{"compound": "orthorhombic PtCoSi2 (010) surface", "space_group": "Pmc21, #26", "system": "film 5.9 angstroms in thickness", "method": "DFT (LDA)", "electron work function [eV]": 4.8}
{"compound": "orthorhombic Al2CuTi (100) surface", "space_group": "Pmn21, #31", "system": "film 4.1 angstroms in thickness", "method": "DFT (LDA)", "surface formation energy [J m⁻²]": 1.8}
{"compound": "orthorhombic NiCo3B2", "space_group": "Cmmm, #65", "method": "DFT (LDA)", "remark": "doubtful: it includes the strain energy of another functional's geometry", "formation energy [eV atom⁻¹]": -0.4}
{"compound": "monoclinic TiZr2Si3O12", "space_group": "P2, #3", "method": "hybrid DFT (HSE06)", "remark": "doubtful: it includes the strain energy of another functional's geometry", "enthalpy of mixing ΔH_mix from the P2 end members TiSiO4 and ZrSiO4 [meV/atom]": -8.652}
{"compound": "cubic WSBr", "space_group": "F-43m, #216", "system": "tungsten-site vanadium, 1 out of 8", "method": "DFT (PBE)", "energy of substitution [eV]": -1.0}
{"compound": "orthorhombic NiIrGe2", "space_group": "Pmn21, #31", "method": "DFT (PBEsol)", "V/N [Å³/atom]": 14}
{"compound": "HgZn2S2Se", "space_group": "P3m1", "system": "P substituting for Se (next to 4 Hg), 1 in 6", "method": "DFT (r2SCAN)", "remark": "doubtful: the moment doesn't fit the electron count, so bands are partly filled on this k-mesh", "net spin magnetic moment per cell [μ_B]": 0.556, "maximum atom-resolved spin moment [μ_B]": 0.072}
{"compound": "rock-salt LuN (110) surface", "system": "film 10.1 angstroms in thickness", "method": "r2SCAN+rVV10", "E_vac − E_CBM [eV]": 2.3}
{"compound": "CoTe2", "space_group": "Pa-3", "system": "(110) surface, 8.9 Å film", "method": "PET-OMAD-S (machine-learned potential)", "surface formation energy [J m⁻²]": 0.7}
{"compound": "WMoSi4", "system": "(100) film, about 8 Å thick ({001} on the underlying tetragonal axes)", "method": "WC", "electron work function [eV]": 4.6}
{"compound": "rhombohedral Zn2STe (11-20) surface", "space_group": "R3m, #160", "system": "film 6.1 angstroms in thickness", "method": "HSE06@PBE", "calculated bandgap energy [eV]": 2.6, "experimental value": "bulk ZnS0.5Te0.5 (alloy): band gap 2.36 eV"}
{"compound": "CeSi", "space_group": "Pnma", "method": "PET-OMat-S (machine-learned potential)", "V/N [Å³/atom]": 23, "experimental value": "volume 24.42 Å³/atom (diffraction)"}
{"compound": "SnGeSTe", "space_group": "R3m", "system": "(11-20) surface, 8.2 Å film", "method": "DFT (PBEsol)", "mean nearest-neighbour distance [Å]": 2.575, "separation of the film's two opposite outermost atomic planes [Å]": 6.367, "shortest interatomic distance d_min [Å]": 2.436}
{"compound": "orthorhombic MgCaF4 (010) surface", "space_group": "Cmmm, #65", "system": "film 14.3 angstroms in thickness", "method": "LAK", "valence band maximum below the vacuum level [eV]": 8.8}
{"compound": "tetragonal Al2GaP3 (100) surface", "space_group": "I-4m2, #119", "system": "film 5.8 angstroms in thickness", "method": "HSE06@PBE", "calculated lowest direct bandgap [eV]": 1.312}
{"compound": "Pb2Zr2Se5S", "space_group": "Pm", "method": "rev-vdW-DF2", "enthalpy of mixing ΔH_mix from the R3m end members PbZrS3 and PbZrSe3 [meV/atom]": -6.210}
{"compound": "CdAg", "space_group": "P-6m2", "method": "DFT (PBEsol)", "lattice constant a [Å]": 2.991, "c [Å]": 4.706, "mass density [g/cc]": 10.03, "mean nearest-neighbour distance [Å]": 2.919, "shortest interatomic distance d_min [Å]": 2.919}
{"compound": "W2Mo2Se3STe4", "system": "sheet", "method": "revPBE", "remark": "doubtful", "E_vac − E_CBM [eV]": 4.2}
{"compound": "cubic BiNb3", "space_group": "Pm-3n, #223", "method": "DFT (r2SCAN)", "bulk modulus B [GPa]": 168}
{"compound": "monoclinic ZrHfS3Te", "space_group": "Cm, #8", "system": "isolated sheet, layer number N = 1", "method": "DFT (LDA)", "remark": "doubtful", "DOS within ~0.2 eV of EF [states/eV per atom]": 0.123}
{"compound": "orthorhombic Ga2NP (100) surface", "space_group": "Pmn21, #31", "system": "film 5.2 angstroms in thickness", "method": "MACE-MPA-0+D3(BJ) (machine-learned potential)", "surface formation energy [J m⁻²]": 0.9}
{"compound": "tetragonal AlIn2P2Sb", "space_group": "I4mm, #107", "system": "neutral antimony-on-phosphorus antisite defect (Sb_P) (next to 5 In), 30-atom simulation cell, with respect to the elemental phases", "method": "DFT (PBE)", "energy of formation [eV]": -0.1}
{"compound": "orthorhombic Ta2O5", "space_group": "Cmmm, #65", "system": "neutral oxygen-site vacancy (V_O) (site 1 of 3), supercell size: 28 atoms", "method": "DFT (PBEsol)", "average outward breathing displacement of the defect's nearest neighbours [Å]": 0.056, "maximum change in position of a host atom [Å]": 0.221}
{"compound": "hexagonal AlTa6SiC4", "space_group": "P-6m2, #187", "system": "carbon-site nitrogen (N_C) (site 1 of 2), 1 out of 16", "method": "DFT (PBEsol)", "DOS within ~0.4 eV of EF [states/eV per atom]": 0.331}
{"compound": "monoclinic Si7Ge3CSn3", "space_group": "Cm, #8", "method": "DFT (PBE)", "formation energy [eV atom⁻¹]": 0.2}
{"compound": "trigonal SnPdAuIn (11-20) surface", "space_group": "P3m1, #156", "system": "film 4.2 angstroms in thickness", "method": "DFT (PBEsol)", "surface formation energy [J m⁻²]": 0.9}
{"compound": "tetragonal TiHfPb2O6", "space_group": "P4mm, #99", "system": "neutral interstitial hafnium (Hf_i), 30-atom simulation cell, with respect to the elemental phases", "method": "DFT (PBE)", "remark": "doubtful", "energy of formation [eV]": 3.0}
{"compound": "rock-salt TaC", "method": "DFT (LDA)", "DOS within ~0.4 eV of EF [states/eV per atom]": 0.313}
{"compound": "rhombohedral NbTaNa2O6", "space_group": "R3, #146", "system": "sodium-site lead (Pb_Na) (site 2 of 2), 1 out of 6", "method": "DFT (PBEsol)", "remark": "doubtful", "net spin magnetic moment per cell [μ_B]": 0.005, "maximum atom-resolved spin moment [μ_B]": 0.002}
{"compound": "YN", "system": "(001) thin film, ~7 Å thick", "method": "DFT (LDA)", "E_vac − E_CBM [eV]": 3.4}
{"compound": "hexagonal TiSe (10-10) surface", "space_group": "P63/mmc, #194", "system": "film 11.6 angstroms in thickness", "method": "DFT (PBEsol)", "electron work function [eV]": 3.9}
{"compound": "zinc-blende SnC", "space_group": "F-43m, #216", "system": "neutral carbon-site vacancy (V_C), supercell size: 32 atoms", "method": "PW91", "remark": "doubtful: the moment doesn't fit the electron count, so bands are partly filled on this k-mesh", "net spin magnetic moment per cell [μ_B]": 0.634, "maximum atom-resolved spin moment [μ_B]": 0.033}